{"formula": "tetragonal WCo₂Al", "sg": "P4/mmm", "xc": "MACE-MPA-0 (machine-learned potential)", "bulk modulus [GPa]": 260}
{"formula": "MnCoNi2", "sg": "Pmmm", "xc": "MEAM (force field)", "bulk modulus [GPa]": 182}
{"formula": "Ca4CSeI2", "sg": "C2/m", "xc": "MACE-MPA-0 (machine-learned potential)", "bulk modulus [GPa]": 35}
{"formula": "monoclinic CSi₂", "sg": "Cm", "xc": "PET-MAD-S 1.6 (machine-learned potential)", "bulk modulus [GPa]": 145}
{"formula": "tetragonal PtCuGa₂", "sg": "P4/mmm", "xc": "PET-OMat-S (machine-learned potential)", "bulk modulus [GPa]": 122}
{"formula": "Mg4Zn3O7", "sg": "C2/m", "case": "C2/m order with 52% unlike pairs", "xc": "MACE-MPA-0 (machine-learned potential)", "bulk modulus [GPa]": 161}
{"formula": "ZnHgSeTe", "sg": "R3m", "xc": "Stillinger-Weber (force field)", "bulk modulus [GPa]": 55}
{"formula": "α-Zr", "xc": "PET-OMat-S (machine-learned potential)", "bulk modulus [GPa]": 89, "measured": "bulk modulus 89.8 GPa (hcp, polycrystal, 298 K)"}
{"formula": "orthorhombic SnTe", "sg": "Pnma", "xc": "LDA", "bulk modulus [GPa]": 31, "measured": "SnTe (cubic, Fm-3m): bulk modulus 45.7 GPa (single crystal, 80 K, from single-crystal elastic constants)"}
{"formula": "hexagonal LiCd₂", "sg": "P6/mmm", "xc": "PET-OMat-S (machine-learned potential)", "bulk modulus [GPa]": 37}
{"formula": "hexagonal LaPdIn", "sg": "P6̄2m", "xc": "GGA-PBE", "bulk modulus [GPa]": 73}
{"formula": "trigonal Au₅PdSn₆", "sg": "P3̄m1", "xc": "SevenNet-0 (machine-learned potential)", "bulk modulus [GPa]": 70}
{"formula": "trigonal Cu₂GaInO₄", "sg": "P3̄m1", "xc": "GGA-PBEsol", "bulk modulus [GPa]": 146}
{"formula": "monoclinic SnGe₂SiO₈", "sg": "C2", "xc": "SevenNet-0 (machine-learned potential)", "bulk modulus [GPa]": 16}
{"formula": "tetragonal Ba₂SrHf₃O₉", "sg": "P4/mmm", "xc": "r²SCAN", "bulk modulus [GPa]": 172}
{"formula": "tetragonal Ni₉Pt₂Co", "sg": "P4/mmm", "xc": "MACE-MPA-0 (machine-learned potential)", "bulk modulus [GPa]": 219}
{"formula": "tetragonal HfGeO₄", "sg": "P4/nbm", "xc": "MACE-MPA-0 (machine-learned potential)", "bulk modulus [GPa]": 230, "measured": "HfGeO4 (I41/a): bulk modulus 242 GPa (high-pressure angle-dispersive powder X-ray diffraction)"}
{"formula": "Al2NP", "sg": "R3m", "xc": "PET-MAD-S 1.6 (machine-learned potential)", "bulk modulus [GPa]": 122}
{"formula": "hexagonal SiGe", "sg": "P6₃mc", "case": "input structure in space group P63mc", "xc": "Tersoff (force field)", "bulk modulus [GPa]": 86}
{"formula": "orthorhombic In₂NP", "sg": "Pmc2₁", "xc": "PBE+D4", "bulk modulus [GPa]": 88}
{"formula": "GeS", "sg": "R3m", "xc": "LDA", "bulk modulus [GPa]": 57, "measured": "GeS (alpha-SnS type, Pnma): bulk modulus 40.7 GPa"}
{"formula": "orthorhombic YAg", "sg": "Cmcm", "xc": "PET-MAD-S 1.6 (machine-learned potential)", "bulk modulus [GPa]": 63, "measured": "YAg (Pm-3m): bulk modulus 70.1 GPa (single crystal, from measured single-crystal elastic constants)"}
{"formula": "Cu2AlGaSe4", "sg": "P-3m1", "xc": "GGA-PBE", "bulk modulus [GPa]": 55}
{"formula": "ST12 C", "xc": "PET-OMat-S (machine-learned potential)", "bulk modulus [GPa]": 401, "measured": "C (diamond): bulk modulus 443 GPa (isothermal)"}